Simulation summary

compound; space group; method; average volume per atom [A^3/atom]; expt.
Zr2Ba3S7; Cmmm; r²SCAN+rVV10; 26.1; Zr2Ba3S7 (I4/mmm): volume = 26.55 Å³/atom (295 K, diffraction)
Cu3Li4NaF12; Im-3; r²SCAN; 9.9; -
Ir2Zr2Mg; P4/mbm; r²SCAN; 19.0; -
Cs5RbH6; C2/m; r²SCAN+rVV10; 30.3; -
Sn6SbAs2Te3; C2/m; r²SCAN+rVV10; 28.0; -
C14H14CoN8O2; P21/c; r²SCAN+rVV10; 9.5; -
NaBi; P4/mmm; r²SCAN+rVV10; 27.7; -
Ga16Ir7Ti6; Fm-3m; r²SCAN; 15.4; -